ordered Al₀.₇₅Ga₀.₂₅O (space group P1, #1) (uniaxial strain ∥ [001]: +1.2%) was studied in DFT (PBEsol) (remark: without LO-TO splitting), where its highest phonon wavenumber at q = 0 (without LO–TO splitting) equals 724 cm^-1.

Within WC, cubic InN (uniaxial strain ∥ [110]: +1%) is found to have an average volume per atom of 15.9 A^3/atom. In experiments on unstrained InN (P63mc), the volume is 15.39 Å³/atom (diffraction).

Within DFT (PBEsol), Rh1 S2 Te1 (space group C2/m, #12) is found to have a D(E) averaged from about 0.2 eV below to about 0.2 eV above E_F of 0.311 states/eV per atom and a ⟨v_F⟩ of 5.996 10⁵ m/s.

Ba1 F1 Na1 S1 (space group P4/nmm, #129) was studied in N12, where its C33 equals 60.43 GPa, its C44 equals 21.47 GPa, its ν_VRH equals 0.283, its longitudinal wave speed c_L in a polycrystal equals 4.195 km s⁻¹, its transverse elastic wave velocity in the polycrystal equals 2.307 km s⁻¹ and its elastic-constant Debye temperature T_D equals 273.1 K.